DFT results

When CrP$_4$O$_{12}$ (C2/c, #15) is calculated with r2SCAN+U, the average volume per atom is 12.2 Å³/atom.

We ran r2SCAN on La$_2$YPt$_2$ (P4/mbm, #127) and found that its average volume per atom is 26.1 Å³/atom.

When Sr$_4$AgZn$_3$ (Pmm2, #25) is calculated with r2SCAN, the average volume per atom is 31.5 Å³/atom.

When CuZn2Ga (Cmcm) is calculated with r2SCAN, the average volume per atom is 14.4 Å³/atom.

When CrCo$_3$As$_4$ (Pm, #6) is calculated with r2SCAN, the average volume per atom is 14.1 Å³/atom.

When NiCuZn (Imm2, #44) is calculated with r2SCAN, the average volume per atom is 11.6 Å³/atom.

We ran r2SCAN+U on MgTi$_2$O$_4$ (P1, #1) and found that its average volume per atom is 11.2 Å³/atom.

We ran r2SCAN on Ba$_2$CaGa$_3$Sn$_4$ (P$\bar{4}$m2, #115) and found that its average volume per atom is 29.4 Å³/atom.

We ran r2SCAN+U+rVV10 on Rb$_2$CaMnBr$_6$ (R$\bar{3}$, #148) and found that its average volume per atom is 32.3 Å³/atom.

When CaSO4 (Pmn21) is calculated with r2SCAN, the average volume per atom is 12.8 Å³/atom. In the lab, CaSO4 (Cmcm) shows a volume of 12.73 Å³/atom (diffraction).

When RbPtNp2S4 (Cmcm) is calculated with r2SCAN, the average volume per atom is 24.6 Å³/atom.

When La4RuAg (F-43m) is calculated with r2SCAN, the average volume per atom is 29.1 Å³/atom.

When Cs$_3$Bi$_3$SnS$_8$ (R$\bar{3}$m, #166) is calculated with r2SCAN+rVV10, the average volume per atom is 31.1 Å³/atom.

We ran r2SCAN+U on ZnFe$_2$O$_4$ (R3m, #160) and found that its average volume per atom is 10.7 Å³/atom. In experiments on ZnFe2O4 (Fd-3m), the volume is 10.74 Å³/atom (diffraction).

We ran r2SCAN on LaPtAgSn$_2$ (P4/nmm, #129) and found that its average volume per atom is 23.6 Å³/atom.

When BaYCuSe3 (P21/m) is calculated with r2SCAN+rVV10, the average volume per atom is 26.7 Å³/atom.